Relaxed structures from a DFT study of K on B's site in BN (F-43m)

They can include metastable forms and reference structures, such as a clean host or a free molecule. Learned potentials proposed many of the starting structures, and made any amorphous part.

A periodic cell (B139KN140, charge -1, atomic moments summing to 0.8 μB), relaxed in r2SCAN with forces of up to 0.13 eV/Å left:
280
Lattice="0 -10.829 -7.2194 10.829 7.2194 0 7.2194 0 10.829" pbc="T T T"
K 10.832 -3.607 -6.949
N 2.792 -8.042 -6.308
N 9.6 -4.835 -6.052
N 1.228 -9.601 -6.05
B 3.645 -9.001 -5.394
B 1.836 -7.181 -5.401
B 5.416 -7.221 -5.405
B 7.186 -5.438 -5.396
B 8.945 -3.668 -5.363
B 10.889 -1.722 -5.362
N 4.528 -8.113 -4.491
N 2.727 -6.297 -4.501
N 6.304 -6.327 -4.492
N 4.522 -4.508 -4.509
N 6.319 -2.705 -4.513
N 9.937 -2.717 -4.521
N 2.773 -9.91 -4.44
N 0.92 -8.049 -4.445
N 8.055 -4.527 -4.442
B 1.822 -9 -3.575
B 3.618 -7.209 -3.596
B 7.212 -7.23 -3.592
B 1.813 -5.406 -3.606
B 5.41 -5.413 -3.597
B 9.002 -5.435 -3.573
B 3.619 -3.61 -3.611
B 7.192 -3.609 -3.582
B 10.825 -3.607 -3.611
B 9.027 -1.805 -3.617
B 10.832 0.035 -3.58
N 2.715 -8.104 -2.687
N 6.317 -8.125 -2.692
N 4.513 -6.312 -2.698
N 8.11 -6.329 -2.683
N 2.718 -4.516 -2.708
N 6.304 -4.509 -2.689
N 9.92 -4.515 -2.7
N 4.526 -2.712 -2.711
N 8.12 -2.704 -2.702
N 11.728 -2.699 -2.705
N 6.319 -0.904 -2.709
N 9.924 -0.896 -2.704
N 8.119 0.899 -2.71
N 11.733 0.926 -2.687
B 3.611 -9.016 -1.794
B 5.414 -7.213 -1.798
B 3.613 -5.411 -1.798
B 7.211 -5.411 -1.795
B 10.827 -5.416 -1.802
B 1.813 -3.619 -1.813
B 5.412 -3.611 -1.796
B 9.022 -3.607 -1.802
B 12.627 -3.606 -1.809
B 3.624 -1.814 -1.816
B 7.219 -1.802 -1.803
B 10.825 -1.798 -1.805
B 5.414 -0.002 -1.805
B 9.019 0.001 -1.804
B 12.633 0.016 -1.792
B 7.216 1.8 -1.808
B 10.826 1.817 -1.795
N 1.096 -1.101 -1.12
N 4.506 -8.109 -0.904
N 8.124 -8.125 -0.898
N 2.704 -6.306 -0.895
N 6.317 -6.304 -0.906
N 9.926 -6.319 -0.9
N 4.52 -4.518 -0.895
N 8.121 -4.509 -0.9
N 11.728 -4.511 -0.903
N 2.754 -2.753 -0.903
N 6.317 -2.705 -0.899
N 9.925 -2.703 -0.901
N 13.518 -2.702 -0.916
N 4.516 -0.905 -0.902
N 8.119 -0.901 -0.898
N 11.725 -0.894 -0.902
N 6.315 0.898 -0.901
N 9.92 0.903 -0.899
N 8.11 2.694 -0.903
N 11.727 2.712 -0.896
N 9.917 4.501 -0.895
B 1.822 -1.827 -0.063
B 5.406 -9.013 -0.008
B 3.604 -7.209 0.002
B 7.218 -7.203 -0.013
B 5.416 -5.411 0
B 9.026 -5.413 0.002
B 12.633 -5.416 -0.002
B 3.622 -3.622 0.001
B 7.219 -3.608 0.003
B 10.829 -3.606 -0.001
B 14.419 -3.605 -0.02
B 5.412 -1.804 0.003
B 9.022 -1.803 0.002
B 12.626 -1.798 -0.005
B 3.606 0.002 0.001
B 7.214 -0.002 0.004
B 10.823 0.006 0.002
B 5.405 1.795 0.003
B 9.014 1.802 0.003
B 12.627 1.814 0.006
B 7.18 3.571 0.002
B 10.816 3.613 0.003
B 8.945 5.338 0.025
N 6.316 -8.068 0.855
N 4.504 -6.301 0.899
N 8.127 -6.309 0.901
N 11.731 -6.319 0.897
N 2.7 -4.507 0.907
N 6.318 -4.509 0.905
N 9.93 -4.507 0.9
N 13.529 -4.513 0.896
N 4.514 -2.706 0.908
N 8.122 -2.706 0.904
N 11.73 -2.703 0.9
N 15.288 -2.703 0.85
N 2.705 -0.888 0.901
N 6.316 -0.904 0.908
N 9.924 -0.9 0.904
N 13.521 -0.89 0.895
N 4.513 0.901 0.912
N 8.115 0.897 0.909
N 11.722 0.907 0.905
N 6.293 2.682 0.909
N 9.912 2.697 0.912
N 8.038 4.43 0.913
N 11.708 4.512 0.902
B 7.177 -9.009 1.775
B 5.407 -7.203 1.791
B 9.027 -7.22 1.805
B 7.223 -5.413 1.806
B 10.834 -5.411 1.799
B 5.414 -3.607 1.808
B 9.027 -3.608 1.804
B 12.636 -3.608 1.8
B 16.227 -3.567 1.773
B 3.602 -1.8 1.805
B 7.219 -1.806 1.809
B 10.829 -1.803 1.804
B 14.425 -1.794 1.789
B 5.412 -0.004 1.813
B 9.02 -0.003 1.81
B 12.626 0.008 1.803
B 7.205 1.79 1.815
B 10.821 1.805 1.811
B 14.429 1.813 1.805
B 8.992 3.571 1.825
B 12.621 3.617 1.803
B 1.882 0.06 1.861
B 10.764 5.336 1.86
N 6.122 -9.733 2.488
N 8.13 -8.113 2.711
N 6.318 -6.311 2.704
N 9.94 -6.306 2.703
N 4.51 -4.51 2.707
N 8.128 -4.509 2.707
N 11.736 -4.509 2.703
N 15.33 -4.517 2.711
N 6.32 -2.709 2.71
N 9.93 -2.707 2.706
N 13.534 -2.704 2.7
N 4.516 -0.905 2.717
N 8.121 -0.906 2.712
N 11.73 -0.901 2.705
N 15.296 -0.853 2.699
N 6.313 0.894 2.72
N 9.922 0.897 2.713
N 13.521 0.917 2.707
N 8.104 2.682 2.727
N 11.723 2.705 2.715
N 13.528 4.515 2.707
N 11.715 6.33 2.703
N 9.904 4.444 2.778
B 16.225 -1.782 3.541
B 9.103 -8.949 3.635
B 7.231 -7.22 3.604
B 10.87 -7.183 3.61
B 5.416 -5.414 3.608
B 9.034 -5.413 3.606
B 12.646 -5.407 3.609
B 7.223 -3.612 3.61
B 10.837 -3.609 3.606
B 14.444 -3.613 3.605
B 5.416 -1.809 3.614
B 9.027 -1.808 3.611
B 12.64 -1.804 3.604
B 3.638 0.002 3.645
B 7.218 -0.008 3.62
B 10.829 -0.003 3.612
B 14.424 0.017 3.6
B 5.422 1.803 3.629
B 9.019 1.789 3.625
B 12.627 1.807 3.609
B 10.82 3.579 3.642
B 14.435 3.61 3.608
B 12.627 5.418 3.606
N 8.134 -6.311 4.511
N 11.759 -6.295 4.515
N 6.32 -4.513 4.51
N 9.938 -4.512 4.507
N 13.538 -4.512 4.516
N 4.509 -2.711 4.51
N 8.127 -2.712 4.511
N 11.739 -2.708 4.506
N 15.343 -2.722 4.504
N 6.319 -0.909 4.517
N 9.931 -0.908 4.512
N 13.54 -0.901 4.505
N 17.166 -0.898 4.505
N 4.528 0.904 4.538
N 8.12 0.892 4.522
N 11.732 0.899 4.513
N 15.342 0.906 4.509
N 9.923 2.685 4.534
N 13.534 2.707 4.511
N 11.728 4.509 4.518
N 13.534 6.316 4.517
B 7.225 -5.418 5.409
B 10.846 -5.403 5.416
B 5.414 -3.612 5.413
B 9.033 -3.616 5.409
B 12.641 -3.608 5.414
B 7.223 -1.811 5.418
B 10.839 -1.81 5.408
B 14.448 -1.809 5.404
B 5.423 -0.002 5.429
B 9.027 -0.009 5.422
B 12.642 -0.005 5.407
B 16.251 -0.003 5.407
B 7.221 1.799 5.428
B 10.828 1.792 5.424
B 14.44 1.804 5.413
B 9.022 3.597 5.429
B 12.634 3.608 5.416
B 14.438 5.411 5.416
N 8.127 -4.526 6.302
N 6.317 -2.715 6.309
N 9.94 -2.717 6.305
N 8.128 -0.912 6.314
N 11.75 -0.906 6.301
N 15.346 -0.905 6.311
N 6.319 0.902 6.323
N 9.933 0.893 6.317
N 13.539 0.9 6.313
N 17.146 0.909 6.318
N 11.732 2.703 6.317
N 15.339 2.707 6.315
N 13.535 4.509 6.317
N 15.337 6.313 6.312
B 7.224 -3.63 7.2
B 9.038 -1.82 7.206
B 12.641 -1.806 7.213
B 7.223 -0.005 7.229
B 10.85 -0.011 7.202
B 14.441 -0.003 7.215
B 9.022 1.793 7.228
B 12.636 1.802 7.218
B 16.241 1.806 7.218
B 10.828 3.605 7.22
B 14.441 3.61 7.219
B 16.248 5.416 7.222
N 8.125 -2.762 8.071
N 6.318 -0.904 8.112
N 9.982 -0.91 8.073
N 8.123 0.896 8.115
N 11.74 0.9 8.118
N 9.929 2.704 8.122
N 13.538 2.705 8.117
N 17.142 2.702 8.12
N 15.34 4.51 8.121
B 7.262 -1.825 8.994
B 9.042 -0.048 8.995
B 10.83 1.8 9.025
B 12.635 3.608 9.018
B 16.241 3.609 9.025
B 14.439 5.415 9.022
N 9.938 0.904 9.934
N 11.741 2.71 9.924
N 13.529 4.506 9.922

A periodic cell (B139KN140, charge +1, atomic moments summing to 2.5 μB), relaxed in r2SCAN with forces of up to 0.14 eV/Å left:
280
Lattice="0 -10.829 -7.2194 10.829 7.2194 0 7.2194 0 10.829" pbc="T T T"
N 2.763 -8.069 -6.307
N 1.165 -9.663 -6.054
N 9.654 -4.781 -6.05
B 3.639 -9.012 -5.397
B 1.822 -7.191 -5.402
B 5.415 -7.22 -5.41
B 7.19 -5.427 -5.399
B 8.963 -3.629 -5.355
B 10.858 -1.745 -5.357
N 2.76 -9.917 -4.456
N 0.912 -8.066 -4.458
N 4.524 -8.117 -4.5
N 2.719 -6.306 -4.507
N 6.309 -6.323 -4.502
N 4.519 -4.51 -4.514
N 8.071 -4.521 -4.459
N 6.318 -2.703 -4.514
N 9.93 -2.71 -4.513
B 1.817 -9.008 -3.581
B 3.616 -7.214 -3.603
B 7.217 -7.226 -3.6
B 1.809 -5.414 -3.611
B 5.412 -5.413 -3.604
B 9.009 -5.428 -3.577
B 3.618 -3.613 -3.616
B 7.196 -3.603 -3.586
B 10.826 -3.607 -3.603
B 9.019 -1.798 -3.604
B 10.825 0.027 -3.584
N 2.712 -8.11 -2.695
N 6.32 -8.123 -2.701
N 4.515 -6.315 -2.705
N 8.116 -6.324 -2.693
N 2.718 -4.522 -2.713
N 6.309 -4.51 -2.697
N 9.922 -4.513 -2.703
N 4.527 -2.714 -2.715
N 8.118 -2.703 -2.702
N 11.729 -2.703 -2.707
N 6.316 -0.902 -2.708
N 9.923 -0.897 -2.702
N 8.118 0.901 -2.708
N 11.732 0.918 -2.694
B 3.609 -9.02 -1.804
B 5.417 -7.214 -1.807
B 3.615 -5.418 -1.803
B 7.217 -5.41 -1.801
B 10.829 -5.415 -1.802
B 1.82 -3.638 -1.817
B 5.418 -3.613 -1.8
B 9.023 -3.606 -1.801
B 12.628 -3.61 -1.809
B 3.642 -1.82 -1.818
B 7.218 -1.8 -1.801
B 10.824 -1.8 -1.803
B 5.418 0 -1.805
B 9.018 0.002 -1.802
B 12.632 0.009 -1.797
B 7.216 1.802 -1.808
B 10.825 1.809 -1.798
N 1.167 -1.171 -1.17
N 4.507 -8.112 -0.911
N 8.126 -8.124 -0.901
N 2.706 -6.31 -0.899
N 6.319 -6.307 -0.91
N 9.928 -6.318 -0.902
N 4.523 -4.52 -0.9
N 8.122 -4.509 -0.902
N 11.729 -4.512 -0.904
N 2.76 -2.759 -0.911
N 6.318 -2.707 -0.9
N 9.925 -2.704 -0.902
N 13.523 -2.705 -0.915
N 4.516 -0.907 -0.903
N 8.119 -0.901 -0.898
N 11.726 -0.896 -0.903
N 6.316 0.901 -0.902
N 9.922 0.904 -0.9
N 8.117 2.702 -0.903
N 11.731 2.709 -0.9
N 9.93 4.511 -0.897
B 5.402 -9.009 -0.029
B 3.603 -7.211 -0.003
B 7.227 -7.196 -0.023
B 5.42 -5.411 -0.002
B 9.028 -5.411 -0.001
B 12.631 -5.417 -0.003
B 3.634 -3.632 0.006
B 7.222 -3.607 0.002
B 10.828 -3.607 -0.002
B 14.413 -3.614 -0.027
B 1.863 -1.864 -0.019
B 5.419 -1.807 0.004
B 9.023 -1.803 0.002
B 12.623 -1.801 -0.008
B 3.616 -0.003 0.002
B 7.217 -0.001 0.003
B 10.824 0.003 0.001
B 5.411 1.798 0.001
B 9.018 1.801 0.001
B 12.631 1.807 0.004
B 7.193 3.584 -0.004
B 10.826 3.603 0.003
B 8.961 5.353 0.021
N 15.289 -2.695 0.849
N 6.308 -8.07 0.852
N 4.504 -6.303 0.896
N 8.126 -6.312 0.9
N 11.731 -6.318 0.898
N 2.706 -4.511 0.906
N 6.319 -4.512 0.903
N 9.928 -4.509 0.899
N 13.531 -4.513 0.897
N 4.517 -2.711 0.907
N 8.123 -2.706 0.903
N 11.73 -2.704 0.899
N 2.705 -0.899 0.899
N 6.317 -0.905 0.906
N 9.925 -0.9 0.903
N 13.521 -0.892 0.893
N 4.512 0.899 0.907
N 8.118 0.9 0.906
N 11.726 0.906 0.904
N 6.304 2.694 0.905
N 9.92 2.703 0.907
N 8.067 4.459 0.914
N 11.723 4.514 0.899
B 7.204 -8.964 1.743
B 16.181 -3.593 1.741
B 5.401 -7.187 1.79
B 9.031 -7.215 1.801
B 7.223 -5.41 1.804
B 10.831 -5.411 1.798
B 5.418 -3.611 1.809
B 9.026 -3.608 1.803
B 12.629 -3.609 1.799
B 3.614 -1.81 1.812
B 7.221 -1.807 1.808
B 10.827 -1.803 1.803
B 14.406 -1.789 1.788
B 5.417 -0.005 1.81
B 9.022 -0.002 1.807
B 12.624 0.007 1.804
B 7.211 1.794 1.809
B 10.826 1.803 1.809
B 14.433 1.812 1.807
B 9.007 3.578 1.822
B 12.634 3.607 1.811
B 1.861 0.029 1.863
B 10.806 5.355 1.866
N 6.048 -9.659 2.436
N 8.118 -8.124 2.71
N 6.316 -6.313 2.703
N 9.932 -6.312 2.703
N 4.511 -4.512 2.708
N 8.125 -4.512 2.706
N 11.733 -4.51 2.703
N 15.34 -4.506 2.71
N 6.32 -2.71 2.709
N 9.929 -2.707 2.706
N 13.532 -2.703 2.701
N 4.517 -0.907 2.713
N 8.123 -0.904 2.71
N 11.73 -0.9 2.705
N 15.291 -0.85 2.693
N 6.316 0.896 2.714
N 9.925 0.901 2.71
N 13.523 0.916 2.707
N 8.112 2.692 2.717
N 11.728 2.707 2.712
N 13.534 4.511 2.708
N 11.723 6.323 2.708
N 9.913 4.462 2.761
B 9.083 -8.968 3.639
B 7.221 -7.213 3.607
B 10.855 -7.195 3.606
B 5.414 -5.412 3.61
B 9.029 -5.413 3.605
B 12.638 -5.408 3.606
B 7.222 -3.612 3.609
B 10.832 -3.609 3.604
B 14.432 -3.606 3.607
K 18.041 -3.612 3.608
B 5.418 -1.811 3.612
B 9.026 -1.807 3.608
B 12.632 -1.801 3.606
B 16.183 -1.741 3.59
B 3.635 -0.004 3.636
B 7.22 -0.006 3.613
B 10.828 -0.001 3.609
B 14.414 0.026 3.61
B 5.422 1.803 3.619
B 9.023 1.795 3.617
B 12.628 1.808 3.611
B 10.829 3.586 3.635
B 14.439 3.608 3.611
B 12.637 5.411 3.615
N 8.126 -6.317 4.509
N 11.747 -6.304 4.512
N 6.317 -4.514 4.51
N 9.933 -4.514 4.506
N 13.538 -4.509 4.512
N 4.511 -2.712 4.511
N 8.125 -2.711 4.511
N 11.736 -2.707 4.507
N 15.343 -2.709 4.504
N 6.319 -0.907 4.514
N 9.929 -0.904 4.511
N 13.535 -0.897 4.508
N 17.151 -0.902 4.505
N 4.525 0.902 4.528
N 8.122 0.897 4.516
N 11.731 0.902 4.512
N 15.338 0.907 4.512
N 9.926 2.694 4.525
N 13.535 2.707 4.512
N 11.731 4.509 4.516
N 13.537 6.314 4.516
B 7.219 -5.419 5.408
B 10.839 -5.407 5.412
B 5.412 -3.613 5.412
B 9.028 -3.618 5.404
B 12.636 -3.606 5.413
B 7.221 -1.811 5.411
B 10.837 -1.807 5.405
B 14.436 -1.797 5.415
B 5.421 -0.004 5.419
B 9.027 -0.004 5.413
B 12.637 0.002 5.41
B 16.239 0.006 5.418
B 7.224 1.803 5.416
B 10.83 1.8 5.418
B 14.436 1.807 5.417
B 9.027 3.604 5.422
B 12.636 3.608 5.416
B 14.438 5.407 5.414
N 8.124 -4.526 6.303
N 6.316 -2.713 6.312
N 9.937 -2.717 6.302
N 8.126 -0.909 6.314
N 11.744 -0.903 6.304
N 15.341 -0.901 6.315
N 6.32 0.903 6.319
N 9.931 0.898 6.316
N 13.536 0.903 6.316
N 17.143 0.906 6.318
N 11.732 2.706 6.317
N 15.338 2.707 6.316
N 13.536 4.509 6.317
N 15.339 6.313 6.313
B 7.216 -3.637 7.193
B 9.041 -1.823 7.189
B 12.64 -1.803 7.213
B 7.222 -0.004 7.213
B 10.855 0 7.196
B 14.436 0.002 7.22
B 9.031 1.805 7.217
B 12.635 1.806 7.218
B 16.237 1.805 7.219
B 10.831 3.609 7.217
B 14.437 3.608 7.218
B 16.239 5.407 7.213
N 8.133 -2.763 8.069
N 6.322 -0.9 8.122
N 9.981 -0.917 8.071
N 8.119 0.894 8.124
N 11.736 0.902 8.12
N 9.928 2.705 8.122
N 13.536 2.707 8.119
N 17.143 2.703 8.12
N 15.341 4.512 8.121
B 7.241 -1.868 8.963
B 9.086 -0.024 8.966
B 10.834 1.807 9.021
B 12.634 3.609 9.017
B 16.237 3.603 9.02
B 14.432 5.41 9.017
N 9.927 0.895 9.933
N 11.736 2.708 9.924
N 13.532 4.511 9.923

A periodic cell (B63KN64), relaxed in r2SCAN with forces of up to 0.47 eV/Å left:
128
Lattice="-7.2194 0 7.2194 0 7.2194 7.2194 -7.2194 7.2194 0" pbc="T T T"
B -1.812 3.589 1.796
B -3.619 5.398 1.794
N -2.715 2.686 2.692
N -4.524 4.497 2.692
N -6.326 6.319 2.683
N -8.108 8.105 2.684
B -1.811 1.788 3.599
B -3.619 3.593 3.598
B -0.008 3.611 3.618
B -5.427 5.397 3.595
B -1.815 5.394 3.597
B -7.219 7.209 3.599
B -3.611 7.197 3.61
B -5.405 9.028 3.641
N -4.524 2.687 4.5
N -6.324 4.497 4.504
N -2.72 4.491 4.498
N -8.125 6.308 4.5
N -4.526 6.295 4.497
N -9.934 8.109 4.503
N -6.322 8.112 4.509
N -8.132 9.91 4.499
B -3.62 1.789 5.407
B -5.424 3.588 5.406
B -1.813 3.591 5.405
B -7.226 5.402 5.405
B -3.627 5.393 5.402
B -9.03 7.208 5.407
B -5.421 7.204 5.406
B -1.869 7.2 5.354
B -7.229 9.015 5.41
B -3.632 9.017 5.398
B -5.421 10.818 5.406
B -7.208 12.594 5.384
N -6.331 2.677 6.328
N -8.126 4.497 6.308
N -4.527 4.493 6.304
N -9.934 6.31 6.312
N -6.326 6.304 6.306
N -2.733 6.295 6.297
N -11.745 8.108 6.326
N -8.13 8.109 6.308
N -4.523 8.11 6.304
N -9.936 9.909 6.305
N -6.324 9.913 6.306
N -8.135 11.706 6.3
B -7.225 3.595 7.217
B -3.604 3.609 7.207
B -9.033 5.401 7.21
B -5.423 5.402 7.21
B -10.838 7.21 7.219
B -7.229 7.206 7.213
B -3.623 7.198 7.203
B -9.029 9.014 7.214
B -5.424 9.013 7.211
B -1.87 9.029 7.167
B -12.551 9.085 7.249
B -7.233 10.818 7.205
B -3.622 10.823 7.21
B -9.064 12.585 7.216
K -7.133 0.262 7.368
N -8.11 2.675 8.107
N -9.932 4.495 8.113
N -6.322 4.501 8.116
N -11.745 6.317 8.116
N -8.133 6.302 8.112
N -4.523 6.3 8.111
N -9.93 8.114 8.118
N -6.325 8.107 8.11
N -2.717 8.098 8.098
N -8.13 9.916 8.114
N -4.52 9.915 8.11
N -11.679 9.974 8.136
N -9.969 11.689 8.112
N -6.333 11.719 8.102
N -8.345 13.31 8.254
N -13.189 8.421 8.447
B -5.403 3.635 9.037
B -7.231 5.401 9.017
B -3.623 5.4 9.022
B -9.032 7.205 9.018
B -5.424 7.206 9.017
B -10.798 9.031 9.037
B -7.23 9.008 9.014
B -3.621 9.006 9.011
B -9.036 10.816 9.017
B -5.429 10.816 9.01
B -7.27 12.59 9.013
B -9.069 14.374 9.026
B -12.556 7.231 9.096
B -14.398 9.093 9.109
N -8.133 4.493 9.913
N -9.937 6.297 9.915
N -6.327 6.301 9.914
N -8.133 8.108 9.917
N -4.524 8.109 9.916
N -9.922 9.925 9.926
N -6.329 9.912 9.913
N -11.734 11.733 9.929
N -8.129 11.696 9.943
N -9.961 13.526 9.949
N -11.677 8.128 9.978
N -13.522 9.975 9.978
B -5.422 5.403 10.823
B -7.236 7.196 10.82
B -3.621 7.205 10.825
B -9.04 9.015 10.811
B -5.431 9.006 10.822
B -10.831 10.826 10.827
B -7.227 10.82 10.818
B -9.032 12.621 10.827
N -8.14 6.297 11.711
N -9.976 8.109 11.682
N -6.343 8.098 11.724
N -11.734 9.925 11.73
N -8.136 9.946 11.693
N -13.546 11.691 11.694
N -9.931 11.726 11.723
N -11.711 13.524 11.701
B -7.273 9.027 12.574
B -9.038 10.832 12.62
B -10.829 12.623 12.626
B -12.636 14.376 12.602
N -8.388 8.274 13.276
N -13.4 13.332 13.338
N -9.966 9.946 13.519
N -11.712 11.699 13.526
B -12.643 12.602 14.389

A periodic cell (B63KN64, charge +2, net moment 2 μB), relaxed in HSE06:
128
Lattice="-7.2194 0 7.2194 0 7.2194 7.2194 -7.2194 7.2194 0" pbc="T T T"
B -1.865 1.865 0
B -3.61 3.609 0.012
B -5.354 5.354 -0.001
B -3.617 1.811 1.812
B -5.409 3.602 1.812
B -1.812 3.616 1.812
B -3.603 5.408 1.811
N -2.708 2.707 2.706
N -4.513 4.512 2.705
N -6.323 6.322 2.698
N -8.117 8.115 2.698
B -3.611 0.011 3.61
B -5.409 1.81 3.603
B -1.811 1.81 3.615
B -7.208 3.608 3.61
B -3.61 3.609 3.61
B -0.012 3.609 3.609
B -9.03 5.408 3.633
B -5.409 5.408 3.615
B -1.811 5.408 3.604
B -7.22 7.218 3.618
B -3.61 7.207 3.609
B -5.41 9.028 3.632
N -4.512 2.707 4.51
N -6.315 4.513 4.509
N -2.708 4.511 4.51
N -8.123 6.315 4.51
N -4.514 6.314 4.51
N -9.926 8.123 4.509
N -6.317 8.121 4.51
N -8.124 9.925 4.509
B -3.602 1.811 5.407
B -7.22 1.865 5.356
B -9.029 3.631 5.411
B -5.408 3.617 5.407
B -1.811 3.602 5.407
B -10.807 5.409 5.41
B -7.217 5.417 5.417
B -3.617 5.408 5.407
B -12.573 7.218 5.354
B -9.021 7.221 5.417
B -5.419 7.216 5.417
B -1.866 7.221 5.355
B -7.223 9.02 5.417
B -3.632 9.027 5.411
B -5.41 10.806 5.41
B -7.217 12.573 5.355
N -6.32 2.706 6.319
N -8.122 4.513 6.315
N -4.514 4.513 6.312
N -9.926 6.316 6.315
N -6.318 6.317 6.315
N -2.705 6.32 6.321
N -11.733 8.118 6.319
N -8.122 8.12 6.315
N -4.514 8.121 6.315
N -9.925 9.925 6.312
N -6.318 9.925 6.315
N -8.118 11.733 6.321
B -5.352 1.868 7.221
B -7.219 3.621 7.22
B -3.611 3.608 7.206
B -9.021 5.417 7.222
B -5.418 5.417 7.216
B -10.818 7.22 7.22
B -7.22 7.218 7.219
B -3.622 7.218 7.22
B -9.021 9.02 7.216
B -5.418 9.02 7.222
B -7.221 10.817 7.221
B -9.089 12.568 7.224
K -7.224 14.429 7.228
N -8.117 2.704 8.115
N -9.927 4.512 8.122
N -6.316 4.513 8.121
N -11.734 6.321 8.115
N -8.122 6.316 8.12
N -4.514 6.315 8.121
N -9.925 8.122 8.121
N -6.317 8.121 8.12
N -2.705 8.116 8.116
N -8.123 9.924 8.121
N -4.513 9.925 8.122
N -11.697 9.961 8.127
N -9.964 11.693 8.128
N -6.323 11.734 8.116
N -13.271 8.388 8.375
N -8.394 13.265 8.385
B -5.41 3.631 9.029
B -7.222 5.417 9.021
B -3.634 5.407 9.03
B -9.021 7.216 9.021
B -5.418 7.221 9.021
B -10.807 9.028 9.029
B -7.217 9.02 9.021
B -9.031 10.804 9.03
B -7.217 1.865 9.082
B -12.574 7.222 9.082
B -7.224 12.571 9.084
B -9.087 14.434 9.085
N -8.125 4.513 9.924
N -9.926 6.314 9.924
N -6.317 6.316 9.924
N -8.122 8.121 9.924
N -4.513 8.124 9.924
N -9.927 9.924 9.927
N -6.315 9.925 9.924
N -11.734 11.731 9.927
N -11.699 8.126 9.957
N -13.532 9.959 9.957
N -8.129 11.695 9.959
N -9.962 13.529 9.959
B -5.411 5.409 10.809
B -7.219 7.219 10.818
B -9.029 9.027 10.809
B -10.83 10.828 10.829
N -8.117 6.322 11.734
N -9.961 8.126 11.697
N -6.322 8.117 11.734
N -11.732 9.925 11.73
N -8.128 9.959 11.697
N -13.531 11.697 11.697
N -9.928 11.73 11.731
N -11.698 13.529 11.697
N -8.379 8.383 13.275
N -13.274 13.277 13.272
N -9.96 9.958 13.53
N -11.699 11.697 13.53

A periodic cell (B63KN64, charge +1, net moment 3 μB), relaxed in HSE06:
128
Lattice="-7.2194 0 7.2194 0 7.2194 7.2194 -7.2194 7.2194 0" pbc="T T T"
B -3.61 3.609 0.012
K -7.22 7.218 0.018
B -3.612 1.805 1.808
B -5.414 3.607 1.808
B -1.807 3.61 1.808
B -3.608 5.412 1.808
N -2.707 2.705 2.703
N -4.514 4.512 2.703
N -6.325 6.323 2.698
N -8.115 8.113 2.698
B -3.609 0.007 3.611
B -5.41 1.809 3.605
B -1.806 1.805 3.609
B -7.212 3.61 3.611
B -3.61 3.609 3.608
B -0.008 3.608 3.611
B -9.031 5.407 3.628
B -5.414 5.413 3.609
B -1.81 5.409 3.605
B -7.22 7.218 3.611
B -3.611 7.211 3.611
B -5.409 9.029 3.628
N -4.512 2.707 4.509
N -6.315 4.512 4.51
N -2.708 4.511 4.509
N -8.123 6.316 4.512
N -4.514 6.313 4.51
N -9.926 8.124 4.51
N -6.317 8.121 4.512
N -8.125 9.924 4.51
B -3.605 1.808 5.411
B -9.03 3.628 5.41
B -5.411 3.614 5.411
B -1.809 3.604 5.411
B -10.81 5.409 5.41
B -7.217 5.416 5.415
B -3.615 5.41 5.411
B -9.022 7.221 5.415
B -5.418 7.216 5.415
B -7.223 9.021 5.415
B -3.63 9.028 5.41
B -5.41 10.809 5.41
N -6.32 2.705 6.319
N -8.122 4.514 6.315
N -4.513 4.512 6.311
N -9.924 6.316 6.315
N -6.318 6.316 6.316
N -2.707 6.319 6.319
N -11.733 8.118 6.319
N -8.122 8.121 6.316
N -4.515 8.121 6.315
N -9.926 9.925 6.311
N -6.318 9.923 6.315
N -8.12 11.731 6.319
B -7.217 3.615 7.219
B -3.61 3.609 7.214
B -9.022 5.416 7.221
B -5.416 5.414 7.217
B -10.824 7.221 7.219
B -7.22 7.218 7.219
B -3.616 7.216 7.218
B -9.024 9.023 7.217
B -5.417 9.021 7.221
B -12.58 9.078 7.245
B -7.222 10.822 7.219
B -9.079 12.578 7.245
N -8.114 2.703 8.113
N -9.926 4.512 8.123
N -6.316 4.513 8.12
N -11.735 6.324 8.114
N -8.122 6.317 8.12
N -4.514 6.315 8.121
N -9.925 8.122 8.12
N -6.318 8.12 8.12
N -2.705 8.113 8.114
N -8.124 9.924 8.121
N -4.514 9.925 8.123
N -11.69 9.967 8.126
N -9.969 11.689 8.126
N -6.325 11.734 8.114
N -13.27 8.387 8.367
N -8.389 13.269 8.367
B -5.407 3.626 9.031
B -7.221 5.414 9.022
B -3.627 5.406 9.031
B -9.024 7.217 9.022
B -5.416 7.22 9.022
B -10.813 9.031 9.031
B -7.218 9.023 9.022
B -9.032 10.811 9.031
B -12.583 7.249 9.073
B -14.408 9.074 9.073
B -7.251 12.582 9.073
B -9.077 14.407 9.073
N -8.125 4.512 9.925
N -9.926 6.314 9.925
N -6.317 6.316 9.923
N -8.123 8.121 9.923
N -4.513 8.123 9.925
N -9.926 9.925 9.927
N -6.315 9.925 9.925
N -11.733 11.731 9.927
N -11.692 8.127 9.966
N -13.531 9.965 9.966
N -8.128 11.691 9.966
N -9.967 13.53 9.966
B -5.409 5.408 10.811
B -7.22 7.218 10.821
B -9.031 9.029 10.811
B -10.829 10.828 10.83
N -8.118 6.321 11.732
N -9.961 8.127 11.697
N -6.322 8.116 11.732
N -11.732 9.926 11.733
N -8.129 9.959 11.697
N -13.531 11.697 11.697
N -9.928 11.73 11.733
N -11.698 13.529 11.697
B -9.081 7.226 12.579
B -7.227 9.079 12.58
B -14.432 12.577 12.58
B -12.579 14.431 12.579
N -8.378 8.376 13.271
N -13.281 13.28 13.271
N -9.961 9.96 13.53
N -11.698 11.697 13.53
B -9.078 9.077 14.431
B -12.581 12.58 14.431
